Within PBE, CsCl-type MgSc is found to have a bulk modulus B_0 of 50 GPa.
Within PBEsol, monoclinic TiWO5 (space group C2) (lattice fixed to that of HfWO5) is found to have a hole eff. mass (directional harmonic avg.) of 2.372 m_e.
Within PBEsol, anatase-type tin(IV) oxide (+1.2% (001) biaxial strain) is found to have a lattice strain Δd/d_0 of the (001) planes of -1.298 %.
Within PBEsol, HfTiO4 (space group Pmmm) (+6.75% shear strain between [001] and [100]) is found to have a calculated minimum vertical band gap of 1.875 eV.
Within mBJ, trigonal Ga2AlP2Sb (space group P3m1) is found to have a hole eff. mass (directional harmonic avg.) of 0.273 m_e.
tetragonal HfAl (space group P4/mmm) (lattice fixed to that of TiAl) was studied in PET-MAD-S 1.6 (machine-learned potential), where its bulk modulus B_0 equals 172 GPa.
Within vdW-DF-cx, ZrTiGe2 (space group P4/mmm) is found to have a formation enthalpy of -0.6 eV per atom.
Within PET-OMAD-S (machine-learned potential), orthorhombic bismuth(III) fluoride (under biaxial strain of -4.5% in the (001) plane, other dimensions fixed) is found to have an E_strain of 45.40 meV/atom and a mean in-plane stress σ_∥ (positive = tensile) of -13.02 GPa.
Within PET-OMat-S (machine-learned potential), α-PbO2-type GeO2 (space group Pbcn) is found to have a bulk modulus B_0 of 214 GPa. Measurements on it find a bulk modulus of 256 GPa (powder, diamond-anvil X-ray diffraction).
hexagonal Pt3Ni6Cu3C5 (space group P-62m) was studied in PBE, where its net spin moment equals 0.0 μB/atom.
Within r2SCAN+rVV10, tetragonal Sr3ZnFe2O6 (space group P4/mmm) is found to have a mean atomic volume of 14 Å3/atom.
rhombohedral Ru4C3Si (space group R3) was studied in PBE, where its mean density of states in a window of roughly ±0.2 eV centred on E_F equals 0.534 states/eV per atom.
triclinic PbSbVO5 (space group P-1) was studied in PBE+U, where its net spin moment equals 0.0 μB/atom.
Within PBEsol, orthorhombic ZrMo3N4 (space group Cmmm) is found to have a calculated energy band gap of 0.0 eV.
Within PBE, TiC (space group P3m1) (at 4.5 GPa) (remark: doubtful: the gap is so narrow that the bands may be crossed or inverted) is found to have a calculated energy band gap of 0.0 eV.
Within r2SCAN, Pb2RuNbO6 (space group I4/m) is found to have a mean density of states in a window of roughly ±0.2 eV centred on E_F of 0.321 states/eV per atom, a spin polarization ratio near the Fermi energy of -99.90 % and a largest atomic spin magnetic moment of 0.827 μ_B.
rhombohedral ordered Sc0.5In0.5N (space group R-3m) (under biaxial strain of +1% in the (0001) plane, other dimensions fixed) was studied in PBE, where its static ε_r equals 54.
Within PBEsol, rhombohedral V2PtNiSi2 (space group R3m) is found to have a net spin moment of 0.3 μB/atom.
Within SevenNet-l3i5 (machine-learned potential), trigonal ordered Si0.0625Ge0.9375 (space group P3m1) (+2% (0001) biaxial strain) is found to have a mean atomic volume of 24 Å3/atom.
trigonal ZrTa5C6 (space group P-3m1) was studied in PBEsol, where its a equals 3.166 Å, its cell parameter along the c axis equals 15.52 Å, its density equals 13.17 g cm⁻³ and its ⟨d_NN⟩ equals 2.229 Å.
hexagonal disilver oxide (+1% [11-20] uniaxial strain) was studied in r2SCAN, where its DOS at the Fermi level equals 0.617 states/eV per atom, its average band velocity magnitude at E_F equals 3.755 10⁵ m/s, its E_strain equals 0.199 meV/atom and its uniaxial stress σ (positive in tension) equals 0.434 GPa.
gamma-Ca2SiO4 (space group Pnma) (+1% biaxial strain in the (100) plane) was studied in rigid-ion Morse (force field), where its mean atomic volume equals 14 Å3/atom. Experiment gives unstrained Ca2SiO4 (Pnma) a volume of 13.81 Å³/atom (diffraction).
Within rVV10, monoclinic PtCu3Sn4 (space group P2/m) is found to have a mean density of states in a window of roughly ±0.2 eV centred on E_F of 0.335 states/eV per atom.
Within PBE, monoclinic ordered ScAl0.5Ga0.5O3 (space group Cm) (-2.4% (010) biaxial strain) (remark: doubtful) is found to have a hole eff. mass (directional harmonic avg.) of 1.612 m_e.